Q: What does mBEEF give for Ba2CaSeO6 (space group Fm-3m)?
A: The volume is 14.1 Å³/atom.

Task: estimate the r2SCAN+SOC result for delafossite PdCoO₂ (space group R3̄m).
Answer: volume 10.2 Å³/atom

Q: What does optPBE-vdW give for trigonal tantalum molybdenum nitride Ta₃MoN₂ (space group P3m1)?
A: The volume is 13.4 Å³/atom.

Task: estimate the r2SCAN result for K3Sc3Se2STe3 (space group Cm) (+0.8% uniaxial strain along [100]).
Answer: volume 28.7 Å³/atom

Task: estimate the r2SCAN+D3(BJ)-ATM result for β-indium monoselenide (uniaxially strained by +2% along [11̄00]).
Answer: volume 30.1 Å³/atom

Q: What does r2SCAN give for ZrCuZn2 (space group F-43m)?
A: The volume is 15.2 Å³/atom.

Q: What does optPBE-vdW give for tetragonal AlB₂N₃ (space group I4̄m2)?
A: The volume is 7.4 Å³/atom.

Q: What does PBEsol give for monoclinic lutetium gallium niobium oxide LuGaNb₂O₈ (space group Cm)?
A: The volume is 13.6 Å³/atom.

Q: What does r2SCAN give for Ti4CuAgAl6 (space group C2/m)?
A: The volume is 15.6 Å³/atom.

Q: What does N12 give for tetragonal cesium ytterbium chloride Cs₂YbCl₄ (space group I4/mmm) (at 4.5 GPa)?
A: The volume is 29.7 Å³/atom.

Q: What does AM05 give for tetragonal zinc germanate (Zn₂GeO₄) (space group I4̄2m)?
A: The volume is 13.0 Å³/atom.
In experiments on Zn2GeO4 (R-3), the volume is 13.41 Å³/atom (diffraction).

Task: estimate the r2SCAN+rVV10+SOC result for Li7TaO6 (space group R3) (+2.4% biaxial strain in the (0001) plane).
Answer: volume 9.4 Å³/atom

Task: estimate the r2SCAN result for W2Ru3Al3 (space group Amm2).
Answer: volume 14.4 Å³/atom

Q: What does PBEsol give for orthorhombic Ta₃GeC (space group Cmcm)?
A: The volume is 14.3 Å³/atom.

Task: estimate the GFN1-xTB (tight binding) result for rhombohedral Pb₃CdSe₂Te₂ (space group R3̄m).
Answer: volume 27.7 Å³/atom

Q: What does PBEsol give for tetragonal barium manganese antimonide BaMn₂Sb₂ (space group I4/mmm) (uniaxially strained by +2% along [100]) (remark: not the ground state)?
A: The volume is 24.8 Å³/atom.

Q: What does r2SCAN+rVV10 give for trigonal TaSn₂S₂Se₄ (space group P3m1)?
A: The volume is 23.9 Å³/atom.

Task: estimate the HSE06 result for CuAu2In4 (space group R-3m).
Answer: volume 22.1 Å³/atom

Q: What does rMS-RPBEl give for monoclinic cesium indium selenide CsInSe (space group C2/m)?
A: The volume is 45.7 Å³/atom.

Q: What does HISS give for orthorhombic YRuCu intermetallic (space group Imma)?
A: The volume is 17.1 Å³/atom.

Task: estimate the r2SCAN result for rhombohedral strontium zirconium nitride SrZrN₂ (space group R3̄m).
Answer: volume 14.6 Å³/atom

Task: estimate the r2SCAN+SOC result for tetragonal hafnium titanium silicide HfTiSi (space group P4/nmm) (uniaxially strained by +1.6% along [110]).
Answer: volume 17.2 Å³/atom

Q: What does r2SCAN give for trigonal sodium lead thallium bromide NaPbTlBr₆ (space group P312)?
A: The volume is 34.2 Å³/atom.

Task: estimate the rMS-RPBEl result for tetragonal Ti₃Fe₂Zn intermetallic (space group P4/mmm).
Answer: volume 13.7 Å³/atom